First-principles data

Boltzmann equation in PET-OMat, on a structure that the potential relaxed and DFT didn't run on MgV₂F₆ (C2/m), temperature: 300 finished: share of the lattice thermal conductivity that is tunnelling between modes at 300 K by the Boltzmann equation in a learned potential = 2.95 %, share of the heat-carrying phonons' scattering that is by four-phonon collisions at 300 K by the Boltzmann equation in a learned potential = 9.4 %, free path beyond which half of the heat is carried at 300 K by the Boltzmann equation in a learned potential = 20.0 nm, lattice thermal conductivity along a at 300 K by the Boltzmann equation in a learned potential = 9.40 W/(m K), lattice thermal conductivity along b at 300 K by the Boltzmann equation in a learned potential = 18.91 W/(m K), lattice thermal conductivity along c at 300 K by the Boltzmann equation in a learned potential = 7.11 W/(m K)
r2SCAN, of the electrons alone, at long wavelengths run on HBO₂ (C2) finished: birefringence = 0.081, refractive index = 1.651 [experiment: HBO2 (phase not stated): refractive index = 1.619 (at 589 nm)]
DFT (r2SCAN) run on cristobalite-type BPO4 (I-4) finished: calculated band gap = 8.3 eV
DFT (r2SCAN) run on BiGaO₂ (R3̄m) finished: shear modulus = 43 GPa, Young's modulus = 118 GPa
r2SCAN+U run on Ag₂CoIO₆ (R3) finished: density = 6.62 g/cm³, energy above competing phases = 11 meV/atom
DFT (r2SCAN) run on ordered AgIn₀.₅Ga₀.₅O₂ (P3̄m1) finished: density = 7.23 g/cm³, energy above competing phases = 49 meV/atom, cohesive energy = 4.08 eV/atom
DFT (r2SCAN) run on GaPF₆ (R3̄) finished: volume = 13 Å³ per atom
DFT (r2SCAN) run on FeNiPtCu (Pmmm), (111) slab finished: surface energy = 1.8 J/m²
DFT (r2SCAN) run on CuAg₂Zn₃ (P6̄2m) finished: spin polarisation of the current, negative for the minority spin = 0.00 %, lowest plasma frequency of any direction = 5.99 eV, highest plasma frequency of any direction = 6.75 eV, resistivity times mean free path = 13.8 10⁻¹⁶ Ω m², resistivity times mean free path, along the best axis = 13.3 10⁻¹⁶ Ω m², resistivity times mean free path, along the worst axis = 15.2 10⁻¹⁶ Ω m²
DFT (r2SCAN) run on WNiB₂ (Pnma), (112) slab, without spin polarization finished: surface energy = 2.8 J/m²
DFT (r2SCAN) run on Sm₂Zr₃O₉ (C2) finished: static dielectric constant = 28
r2SCAN with independent particles and HSE06's gap run on BaLa₂NbN₄F (I4/mcm) finished: spread of the onset of absorption between polarisations = 0.18 eV, electronic permittivity by independent particles = 6.54, limiting solar efficiency of a film 500 nm thick = 8.9 %, absorption coefficient at 589 nm = 0.06 per μm
AMSET without the carriers' screening of phonons (r2SCAN's bands fitted to HSE06's, with spin-orbit coupling) run on Cd2GeTe4 (I-4), temperature: 600, bands: hse06, carriers: electrons, doping: 19 finished: mobility of electrons at 600 K by AMSET = 104 cm²/(V s), mobility of electrons at 600 K by AMSET along the second-best axis = 102 cm²/(V s), share of polar phonons in the pure crystal's scattering of electrons at 600 K = 91 %, rate at which polar phonons scatter electrons in the pure crystal at 600 K = 56.0 per ps, mobility with 10¹⁹ electrons per cm³ at 600 K by AMSET = 77 cm²/(V s), conductivity with 10¹⁹ electrons per cm³ at 600 K by AMSET = 124 S/cm
hybrid DFT (HSE06) run on ordered Hg₀.₅Zn₀.₅SiAs₂ (I4̄2m) finished: calculated band gap = 0.4 eV
hybrid DFT (HSE06) run on CaZrSiF₂ (P3m1) finished: calculated band gap = 1.2 eV
DFT (r2SCAN) run on Ge₂ON₂ (P6₃/m) finished: volume = 17 Å³ per atom [experiment: Ge2ON2 (Cmc21): volume = 13.68 Å³/atom (diffraction)]
hybrid DFT (HSE06) run on Ca3Ta2O8 (I41/a) finished: calculated band gap = 5.9 eV
r2SCAN+rVV10 run on Li2Sr2Ca2Ge2Te4Se3 (Cm) finished: net magnetic moment = 0.0 μB per atom
r2SCAN+D4 run on CuGaCOCl₄ (P1̄) finished: volume = 23 Å³ per atom [experiment: volume = 24.42 Å³/atom (288 K, diffraction)]
DFT (r2SCAN) run on YAg₃S₃ (R3̄) finished: formation energy = -0.9 eV per atom
r2SCAN+rVV10 run on beta-SbBr₃ finished: bulk modulus = 10 GPa
HSE06 with spin-orbit coupling run on CaIn₂SbAs (P3̄m1) finished: band gap by HSE06 with spin-orbit coupling = 0.21 eV, inversion energy by HSE06 (negative if inverted) = 0.26 eV
r2SCAN+rVV10 run on LiGe₃N₄ (Pbca) (remark: without LO-TO splitting) finished: highest zone-center phonon frequency = 962 cm⁻¹
r2SCAN+U run on CoFeAu₂O₄ (P2/m) finished: largest atomic moment = 3.97 μB, magnetisation = 0.00 T, lead of parallel spins over the best other order = -12 meV per magnetic atom